Ag3Cu2Al3 (R3m)
functional: PET-MAD-S 1.6 (machine-learned potential)
mean atomic volume: 15.4 Å3/atom

Pb4SnSe5 (C2/m), (110) slab, t_film = 8.1 Å
functional: HISS+SOC
remark: doubtful: it includes the strain energy of another functional's geometry
γ_surf: 0.28 J/m2

Sn2CdSeTe2 (C2)
functional: HSE03
density of states within about 0.4 eV of the Fermi energy: 0.146 states/eV per atom

Hf3Co4Ge4 (C2/m), W dopant on a Hf site (6-fold site), substituted fraction x = 1/9
functional: PBEsol
substitution energy: 2.71 eV

LaZrTaN3 (P21/m), C substituting for N (4-fold site), 1 in 12
functional: PBEsol
substitution energy: 2.43 eV

gamma-GaSe (R3m), Ta dopant on a Se site (site 1 of 2), 7.14% Ta substitution
functional: HSEsol
remark: doubtful
calculated largest spacing between adjacent energy levels near the Fermi level: 0.479 eV
expt.: undoped GaSe (R3m): band gap 2.0 eV

PdPt2NiGe2 (P3m1)
functional: r2SCAN+SOC
density of states within about 0.4 eV of the Fermi energy: 0.347 states/eV per atom

CoMoP2 (P63/mmc)
functional: HSE06
density of states within about 0.4 eV of the Fermi energy: 0.312 states/eV per atom

Sr2CuO2Cl2 (I4/mmm), neutral Cl vacancy, relative to the pure elements, supercell of 35 atoms
functional: optPBE-vdW
remark: doubtful: it includes the strain energy of another functional's geometry
formation energy: 3.18 eV

Sr2CN2F2 (P-3m1)
functional: PBEsol
E_f: -2.20 eV per atom

CaCu2GaGe (Imm2), (100) surface, 12.0 Å film
functional: PBEsol
density of states within about 0.2 eV of the Fermi energy: 0.397 states/eV per atom

LaPt4Zn2Al (R-3m), (10-10) surface, 4.9 Å film
functional: r²SCAN
calculated E_gap: 0.00 eV

MgTi2Ga2 (P4/mbm), (101) slab, t_film = 9.2 Å
functional: PBEsol
γ_surf: 1.90 J/m2

Y5Ge3 (P63/mcm), Sb substituting for Ge, 1 in 12
functional: vdW-DF-cx
remark: doubtful: it includes the strain energy of another functional's geometry
substitution energy: -0.31 eV

KAuCl2 (C2/m)
functional: PBEsol
unit cell dimension a: 8.676 Å
lattice parameter b: 4.921 Å
c-axis lattice parameter: 7.527 Å
volumetric mass density: 3.388 g/cm^3
average nearest-neighbor distance: 2.473 Å
conventional-cell β: 110.5 degrees

PoSbBr (P3m1), Sc substituting for Po, 1 in 9
functional: TASK
total spin moment m_s of the cell: 0.991 Bohr magnetons
highest spin moment of any atom: 0.118 Bohr magnetons

MgNi2O4 (Cmcm), neutral F interstitial, 42-atom supercell
functional: r²SCAN
greatest distance moved by any host atom: 0.582 Å

Co2PtNi3Al6 (P2/m), (100) surface, 6.1 Å film
functional: HSE06
calculated E_gap: 0.00 eV

Pd2SbTe3 (P-3)
functional: optB86b-vdW
density of states within about 0.4 eV of the Fermi energy: 0.479 states/eV per atom

ZnAl4GeN6 (Cm)
functional: EV93
calculated largest spacing between adjacent energy levels near the Fermi level: 3.220 eV
calculated gap between the highest occupied and lowest unoccupied levels: 3.220 eV

BaMgS2 (Pmmn), (010) slab, t_film = 12.5 Å
functional: HSE06
γ_surf: 0.50 J/m2

Nb6WCN6 (P3m1)
functional: PET-OMat-S (machine-learned potential)
bulk modulus: 321 GPa

WMoS3Se (C2/m), two-dimensional crystal, N = 2 layers
functional: r2SCAN+D3(BJ)
cleaving energy: 0.48 J/m2

AlSb (P42/mnm), (100) surface, 7.5 Å film
functional: HISS+SOC
CBM depth below vacuum: 4.42 eV
expt.: AlSb (cubic, F-43m): electron affinity 3.6 eV